DFT results

Cs3Cl2Br in P-3m1, trigonal, oxygen substituting for chlorine, 1 in 8; DFT (PBEsol) (remark: doubtful: two programs disagree under PBEsol); highest spin moment of any atom 0.963 Bohr magnetons
TlCoBiCl6(11-20) in P312, trigonal, 6.7 Å film; r²SCAN+rVV10; highest spin moment of any atom 2.555 Bohr magnetons
KAg2FeV2O8 in P-3, trigonal; DFT (r2SCAN) (remark: not the ground state); highest spin moment of any atom 4.048 Bohr magnetons; vs measured: ordered moment = 3 μB (for Fe, 1.5 K, neutron powder diffraction)
Mn6ZnGeN2 in P4/mmm, tetragonal; hybrid DFT (HSE06); highest spin moment of any atom 3.554 Bohr magnetons
Ca2MnI6 in R-3; PBEsol+SOC; highest spin moment of any atom 4.361 Bohr magnetons; max. abs. orbital moment on a single atom 0.025 Bohr magnetons
SrCoTeO5(110) in C2/c, monoclinic, 10.4 Å film; r²SCAN+rVV10; highest spin moment of any atom 2.516 Bohr magnetons
KCrS2 in R3m, rhombohedral; AM05; highest spin moment of any atom 2.950 Bohr magnetons; vs measured: KCrS2 (R-3m): ordered moment = 3.04 μB (for Cr, powder neutron diffraction)
CaNi2P2O8 in R-3, rhombohedral; DFT (LDA); highest spin moment of any atom 1.532 Bohr magnetons
CaMg2MnSe4 in Fmmm, orthorhombic; PBEsol+U; highest spin moment of any atom 4.537 Bohr magnetons
RaMnTeO6 in P312, trigonal, neutral missing oxygen atom, 27-atom cell; DFT (r2SCAN) (remark: doubtful: the result may have an error that comes from the set-up or the analysis); highest spin moment of any atom 2.646 Bohr magnetons
Pu2O2S in P-3m1, (11-20) surface, 7.6 Å film; PBEsol+SOC; highest spin moment of any atom 4.601 Bohr magnetons; max. abs. orbital moment on a single atom 2.344 Bohr magnetons
Cs2PuO2Br4 in C2/m; TASK; highest spin moment of any atom 2.772 Bohr magnetons
FePt3(0001) in P6_3/mmc, hexagonal, 8.9 Å film; DFT (PBEsol); highest spin moment of any atom 3.259 Bohr magnetons
β-Ni2P2O7(110), 9.9 Å film; r²SCAN+rVV10 (remark: not the ground state); highest spin moment of any atom 1.736 Bohr magnetons
CsMnAs in P4/nmm, tetragonal, antimony substituting for manganese, 1 in 8; SOGGA11; highest spin moment of any atom 3.499 Bohr magnetons
GdVO4(001) in I4_1/a, tetragonal, 5.6 Å film; PBEsol+SOC; highest spin moment of any atom 6.736 Bohr magnetons; max. abs. orbital moment on a single atom 0.019 Bohr magnetons
PuOCl in P4/nmm; DFT (PBEsol); highest spin moment of any atom 4.285 Bohr magnetons
BaMg2S3 in Immm, orthorhombic, neutral missing barium atom, 30-atom cell; DFT (LDA); highest spin moment of any atom 0.000 Bohr magnetons
rutile MoO2 in P42/mnm, (110) surface, 9.8 Å film; HISS; highest spin moment of any atom 1.590 Bohr magnetons
ZnVO3 in Cmcm, orthorhombic; PBEsol+U+SOC; highest spin moment of any atom 1.061 Bohr magnetons; max. abs. orbital moment on a single atom 0.019 Bohr magnetons
Ga2MnWO8 in Cmmm, orthorhombic, mercury substituting for gallium, 1 in 8; hybrid DFT (HSE06); highest spin moment of any atom 2.956 Bohr magnetons
Fe3Nb3SO11 in P1, triclinic, far pair; SCAN+rVV10 (remark: not the ground state); highest spin moment of any atom 4.120 Bohr magnetons
CoSeS(001) in P2_13, cubic, 5.6 Å film; DFT (r2SCAN); highest spin moment of any atom 1.069 Bohr magnetons
InCrO3 in R-3, rhombohedral; r²SCAN+rVV10; highest spin moment of any atom 2.588 Bohr magnetons; vs measured: InCrO3 (Pnma): ordered moment = 2.5 μB (for Cr, at 1.5 K, by neutron diffraction, on a polycrystal)
FrRhF6 in R-3; DFT (r2SCAN); highest spin moment of any atom 1.126 Bohr magnetons
K2FeCuC6N6 in P-1; PBEsol+SOC; highest spin moment of any atom 0.591 Bohr magnetons; max. abs. orbital moment on a single atom 0.087 Bohr magnetons
Ba3NiSb2O9 in P-3m1, trigonal; DFT (r2SCAN); highest spin moment of any atom 1.710 Bohr magnetons
CaCr2Se4 in P2/m; r²SCAN+rVV10; highest spin moment of any atom 3.082 Bohr magnetons
15R-SiC, tungsten substituting for silicon (site 4 of 5), 1 in 35; DFT (r2SCAN) (remark: doubtful); highest spin moment of any atom 0.901 Bohr magnetons
La3Fe5O12 in Ia-3d; PBEsol+U; highest spin moment of any atom 4.343 Bohr magnetons
rocksalt BaO, phosphorus substituting for oxygen, 1 in 16; DFT (r2SCAN) (remark: doubtful); highest spin moment of any atom 0.583 Bohr magnetons
MnPtSe4 in C2/m, monoclinic, freestanding sheet, 1 layer; PBEsol+SOC (remark: not the ground state); highest spin moment of any atom 3.042 Bohr magnetons; max. abs. orbital moment on a single atom 0.030 Bohr magnetons